First-principles data

At the SG4 level, BaSi₂SrZn₂ (#164) shows a volume of 24.5 Å³/atom.
According to r2SCAN+D3(BJ), Be2SSe (P-4m2) has a volume of 15.6 Å³/atom.
According to GGA-PBEsol, SrInGa (P3m1) has a volume of 27.4 Å³/atom.
According to optPBE-vdW, NbMoSSe3 (P3m1) has a volume of 21.6 Å³/atom.
According to r2SCAN+rVV10, dicobalt carbide (#58) (+1.2% uniaxial strain along [100]) has a volume of 8.8 Å³/atom. Experiment gives unstrained Co2C (Pnnm) a volume of 9.38 Å³/atom (diffraction).
According to r2SCAN+rVV10, barium hexafluoroplumbate (#166) has a volume of 15.5 Å³/atom. Experiment gives it a volume of 15.08 Å³/atom (diffraction).
At the DFT-LDA level, HgTe₂Zn (#122) (at 4.5 GPa) shows a volume of 27.6 Å³/atom.
At the vdW-DF level, FH₂Na₃ (#139) shows a volume of 14.1 Å³/atom.